First-principles data

* Al4GaP4As (R3m): GFN1-xTB (tight binding) volume 21.6 Å³ per atom
* A-type Gd2O3: SOGGA11 volume 14.4 Å³ per atom [measured: Gd2O3 (Ia-3): volume = 15.70 Å³/atom (diffraction)]
* Be2Sn2P3Bi (C2): vdW-DF2 volume 24.1 Å³ per atom
* Co3Mn2Ge (P-3m1): r2SCAN volume 11.5 Å³ per atom
* Hf4InGa (Cmmm), -1.2% uniaxial strain along [010]: r2SCAN volume 20.7 Å³ per atom
* GaNb4C2 (R-3m), -1% [11-20] uniaxial strain: PET-MAD-S 1.6 (machine-learned potential) volume 14.3 Å³ per atom
* RhSr2CdO5 (Immm), -0.75% equibiaxial strain in (001): MACE-MPA-0 (machine-learned potential) volume 14.6 Å³ per atom
* Ta2HfC (Cmcm): SevenNet-l3i5 (machine-learned potential) volume 16.4 Å³ per atom
* HgSbTe2 (Amm2): LDA volume 28.5 Å³ per atom
* InNaSe2 (I-42d): HSE06 volume 30.8 Å³ per atom [measured: InNaSe2 (R-3m): volume = 23.79 Å³/atom (diffraction)]
* NbVO5 (P4/nmm): HSE06+D3 volume 13.6 Å³ per atom
* Ti4CN3 (Cmmm), +1.6% [010] uniaxial strain: GFN1-xTB (tight binding) volume 9.4 Å³ per atom
* InSbTe3 (Cmm2): rev-vdW-DF2 volume 32.4 Å³ per atom
* C4H12I4N2 (P-1): rVV10 volume 14.4 Å³ per atom [measured: volume = 14.74 Å³/atom (295 K, diffraction)]
* MgGa (C2/m), +1.6% uniaxial strain along [001]: PET-MAD-S 1.6 (machine-learned potential) volume 19.0 Å³ per atom [measured: unstrained MgGa (I41/a): volume = 19.16 Å³/atom (diffraction)]
* AlGa3PAs3 (Pmm2), -3% [100] uniaxial strain: GFN1-xTB (tight binding) volume 22.7 Å³ per atom